Compound & Space group & System & Functional & Remark & Result & observed \\
\hline
PdRhCo4Pt2 & P2/m & - & PBEsol & - & net spin moment 1.10 μB/atom & - \\
FeNi2O4 & Fd-3m & +1% biaxial strain in the (001) plane & MACE-MPA-0 (machine-learned potential) & - & volume per atom 10.6 Å³/atom & - \\
Lu3InN4 & C2/c & - & r2SCAN+rVV10 & - & electron effective mass 0.32 m₀ & - \\
tantala & I4/mmm & - & r2SCAN & - & energy relative to the Pmm2 phase 135.0 meV per atom & - \\
YSc6InN8 & C2/m & - & LDA & doubtful: the gap is so narrow that the bands may be inverted & harmonic mean of the directional hole effective masses 0.378 m₀ & - \\
Ba3HfTi2O9 & Amm2 & -1% axial strain in the [001] direction & PBE & - & total energy per atom referenced to zero strain 0.879 meV per atom; uniaxial stress σ (positive in tension) -1.880 GPa & - \\
TiNiSi & F-43m & - & PBEsol & - & harmonic mean of the directional hole effective masses 1.148 m₀; shear modulus (VRH average) 100.1 GPa; Hill-averaged Young's modulus 251.1 GPa; C11 288.3 GPa; C12 111.5 GPa & - \\
NbV2Si6 & C222 & - & PBE & - & a-axis length 4.683 Å; b-axis length 8.038 Å; c 6.444 Å; ρ_calc 4.974 g/cm3; average nearest-neighbour interatomic distance 2.505 Å & - \\
strontium hydride fluoride & F-43m & biaxially strained by +1.5% in the (001) plane & GW (G0W0@PBE) & - & calculated electronic band gap 7.36 eV & - \\
GeHfO4 & P321 & - & PBEsol & - & heat of formation -2.34 eV atom⁻¹ & - \\
tetragonal SrC2 & I4/mmm & +2% uniaxial strain along [001] & PBEsol & - & volume per atom 18.8 Å³/atom & unstrained SrC2 (I4/mmm): volume = 19.09 Å³/atom (diffraction) \\
TaNb3Se8 & P2/m & +1% biaxial strain in the (100) plane & GFN1-xTB (tight binding) & - & volume per atom 18.7 Å³/atom & - \\
Zn2STe & P3m1 & - & PET-OMat-S+D3(BJ) (machine-learned potential) & - & C44 17.30 GPa; Poisson's ratio (Hill) 0.332; polycrystalline longitudinal elastic wave velocity v_l 4.194 km/s; transverse sound velocity v_t of the polycrystalline aggregate 2.103 km/s; θ_D from the mean sound velocity 244.4 K & - \\
KScHf2O6 & Amm2 & - & LDA & doubtful: it includes the strain energy of another functional's geometry & heat of formation -3.47 eV atom⁻¹ & - \\
Ta4AsBr & P4mm & - & MACE-MPA-0 (machine-learned potential) & - & heat of formation -0.24 eV atom⁻¹ & - \\
Ga2TeSe & P-3m1 & - & MACE-MPA-0+D3(BJ) (machine-learned potential) & without LO-TO splitting & top zone-centre optical mode 272 1/cm & - \\
W2Ru3 & R-3m & - & PET-OMat-S (machine-learned potential) & - & shear modulus (VRH average) 107.8 GPa; Hill-averaged Young's modulus 286.1 GPa; C11 429.3 GPa; C12 208.8 GPa; C13 180.2 GPa; C33 482.5 GPa & - \\
TaMoS2Se2 & P-6m2 & +3% biaxial strain in the (0001) plane, other dimensions held & LDA & doubtful: the average over energy may be far from the value at the Fermi level itself, and can even change the other way & density of states within about 0.2 eV of the Fermi energy 0.440 states/eV per atom & - \\
Ge7C & C2/m & (001) in-plane biaxial strain of +2.25%, no out-of-plane cell relaxation & GFN1-xTB (tight binding) & - & density of states within about 0.4 eV of the Fermi energy 0.114 states/eV per atom; total energy per atom referenced to zero strain 11.55 meV per atom; mean biaxial stress (tension positive) 3.638 GPa & - \\
Sn2Si4C5Ge & P3m1 & - & PET-OMat-S (machine-learned potential) & without LO-TO splitting & top zone-centre optical mode 828 1/cm & - \\
BiSbSe3 & - & isolated sheet, +2% in-plane biaxial strain & LDA & - & ionization potential (IP) 5.78 eV & - \\
PTaC2 & R3m & - & PBEsol & - & density of states within about 0.2 eV of the Fermi energy 0.719 states/eV per atom; average Fermi velocity 2.507 10⁵ m/s & - \\
PbSiO3 & Pm-3m & on the lattice of PbGeO3 & PET-OMAD-S (machine-learned potential) & - & lowest optical-branch frequency at the BZ center (negative for an imaginary mode) -179.7 1/cm & - \\
magnesium germanium nitride & P3m1 & +1.5% axial strain in the [0001] direction & PBEsol & without LO-TO splitting & top zone-centre optical mode 810 1/cm & - \\
gallium antimonide & P4/mmm & - & WC & - & density of states within about 0.2 eV of the Fermi energy 0.533 states/eV per atom; average Fermi velocity 9.725 10⁵ m/s & - \\
Ti4CN & I-4m2 & biaxially strained by +0.5% in the (001) plane & PBEsol & - & density of states within about 0.2 eV of the Fermi energy 0.533 states/eV per atom; total energy per atom referenced to zero strain 0.885 meV per atom; mean biaxial stress (tension positive) 2.267 GPa & - \\
CdHgSTe & P3m1 & - & PBE & - & lowest optical-branch frequency at the BZ center (negative for an imaginary mode) 23.23 1/cm & - \\
CdSnO2 & P4mm & - & optB88-vdW & doubtful: the cell is unstable against strain in DFT & C11 44.09 GPa; C12 69.02 GPa; C13 17.24 GPa; C33 21.43 GPa; C44 -6.37 GPa & - \\
O3Br & - & isolated sheet & PBE & doubtful & average nearest-neighbour interatomic distance 1.708 Å & - \\
B20 cobalt monogermanide & - & - & PBE & - & density of states within about 0.2 eV of the Fermi energy 0.376 states/eV per atom; largest local spin magnetic moment μ_spin 0.000 μB & - \\
Mg2ZnO3 & P-3m1 & biaxially strained by -0.8% in the (0001) plane & PET-OMat-S (machine-learned potential) & - & total energy per atom referenced to zero strain 1.397 meV per atom; mean biaxial stress (tension positive) -2.877 GPa & - \\
Fe2Co3PtNi2 & Pmmm & - & PET-OMat-S (machine-learned potential) & - & heat of formation -0.09 eV atom⁻¹ & - \\